Computed values

When K1 Li1 Nb2 O6 (space group R32, no. 155) (at 8 GPa) is calculated with HSE06@PBE, the calculated smallest direct gap is 3.997 eV.

We ran PBE0@PBE on Cd3 O10 Se3 (space group P2_1, no. 4) (-1.5% biaxial strain in the (010) plane) and found that its calculated smallest direct gap is 5.758 eV. In the lab, unstrained Cd3 O10 Se3 (P21) shows a band gap of 4.39 eV (298 K, UV-vis diffuse reflectance).

When a 2D sheet of S1 Se1 Zr1 is calculated with HSE06+SOC, the calculated smallest direct gap is 1.913 eV.

We ran DFT-PBEsol on F4 Mg1 N4 Sc4 Zn1 (space group F-43m, no. 216) and found that its calculated smallest direct gap is 1.865 eV.

We ran PBE0 on Ga3 In1 S1 Se3 (space group P3m1, no. 156) (+1% uniaxial strain along [0001]) and found that its calculated smallest direct gap is 2.420 eV.

When Cd2 Hg1 Mg1 Te4 (space group Pm, no. 6) (-1.5% uniaxial strain along [010]) is calculated with HSE06@PBE, the calculated smallest direct gap is 1.387 eV.

We ran rev-vdW-DF2 on Ge1 Mg1 O2 (space group Cmc2_1, no. 36) (-0.75% uniaxial strain along [010]) and found that its calculated smallest direct gap is 2.373 eV.

When Cd1 Mg1 O4 Zn2 (space group Pm, no. 6) is calculated with HSE06@PBE, the calculated smallest direct gap is 2.324 eV.

When chlorargyrite (AgCl) is calculated with PBE+D3, the calculated smallest direct gap is 3.051 eV. In experiments on it, the smallest direct gap is 5.15 eV (single crystal, direct transition at zone centre).

When Ba1 F4 Sr1 (space group P4/nmm, no. 129) (-0.5% biaxial strain in the (001) plane) is calculated with DFT-PBEsol, the calculated smallest direct gap is 6.819 eV.

We ran DFT-HSE06 on YScInN3 (space group P3m1) and found that its calculated smallest direct gap is 3.200 eV.

We ran HSE06@PBE on t-Se and found that its calculated smallest direct gap is 1.857 eV. As measured, it has a smallest direct gap of 1.95 eV (at an unstated temperature).

When Ca1 La1 Na3 Se4 (space group P-43m, no. 215) is calculated with rSCAN, the calculated smallest direct gap is 3.054 eV.

We ran GW (G0W0@LDA) on cubic SrTiO3 (space group Pm-3m) and found that its calculated smallest direct gap is 3.673 eV. Experiment gives SrTiO3 (Pm-3m) a smallest direct gap of 3.75 eV (cubic perovskite).

When Bi2 F8 In1 Tl1 (space group Cm, no. 8) (-0.5% uniaxial strain along [100]) is calculated with HSE06@PBE, the calculated smallest direct gap is 4.528 eV.

We ran DFT-r2SCAN on MgCd4ZnS6 (space group P3m1) (-1.2% biaxial strain in the (10-10) plane) and found that its calculated smallest direct gap is 1.888 eV.

We ran PBEsol+D3(BJ) on Ga1 In3 S2 Se2 (space group R3m, no. 160) (-1.5% biaxial strain in the (0001) plane) and found that its calculated smallest direct gap is 0.771 eV.

When AlBN2 (space group P3m1) (-3% biaxial strain in the (0001) plane, other dimensions held) is calculated with GW (G0W0@PBE), the calculated smallest direct gap is 6.145 eV.

When alpha-Hg2MoO4 (space group C2/c, no. 15) (+2.4% uniaxial strain along [001]) is calculated with DFT (LDA), the calculated smallest direct gap is 1.608 eV.

When Al1 B3 N3 P1 (space group P-6m2, no. 187) is calculated with HSE03, the calculated smallest direct gap is 1.110 eV.

When c-BN is calculated with HSE06@PBE, the calculated smallest direct gap is 10.58 eV. Measurements on BN (hexagonal layered, P63/mmc) find a smallest direct gap of 6.36 eV (film, 300 K, photocurrent excitation spectroscopy).

When In2 S1 Se1 (space group P-3m1, no. 164) is calculated with PBE+D3(BJ), the calculated smallest direct gap is 0.554 eV.

When beta-Ge3N4 (space group P6_3/m, no. 176) (+0.5% biaxial strain in the (0001) plane) is calculated with HSE06@PBE, the calculated smallest direct gap is 3.018 eV.

When antifluorite Li2S (space group Fm-3m, no. 225) (+1% biaxial strain in the (001) plane) is calculated with AM05, the calculated smallest direct gap is 4.147 eV.

We ran PBE0@PBE on Hg1 S1 Te5 Zn5 (space group Cm, no. 8) (on the lattice of Cd5HgSTe5) and found that its calculated smallest direct gap is 1.523 eV.

We ran HSE06@PBE on Au4 La1 O8 Rb1 (space group I-4, no. 82) and found that its calculated smallest direct gap is 3.257 eV.

When Al5 Ga3 N8 (space group P3m1, no. 156) (P3m1 order with 12% unlike pairs) is calculated with HSE06@PBE, the calculated smallest direct gap is 4.013 eV.

When Al1 Ga1 Sb2 (space group P3m1, no. 156) (+1.5% uniaxial strain along [1-100]) is calculated with HSE06@PBE, the calculated smallest direct gap is 0.682 eV.

When Pb2 S6 Ti1 (space group P-3m1, no. 164) (+0.75% biaxial strain in the (0001) plane) is calculated with PBE0 (remark: doubtful: the step to a band edge, which was taken from another method's bands, may not hold here), the calculated smallest direct gap is 1.740 eV.

When La1 Na1 O6 Ti2 (space group I-42m, no. 121) is calculated with DFT-r2SCAN, the calculated smallest direct gap is 2.517 eV.

We ran PBE0@PBE on Ga2AlN3 (space group P3m1) (+4.5% shear strain between [1-100] and [0001]) and found that its calculated smallest direct gap is 3.981 eV. When Ga2AlN3 (alloy, P63mc) is measured, the band gap is 4.09 eV (film, photoluminescence peak).

When Mo2 S3 Se5 W2 (space group P3m1, no. 156) (-3% biaxial strain in the (0001) plane, other dimensions held) is calculated with DFT (LDA), the calculated smallest direct gap is 1.325 eV.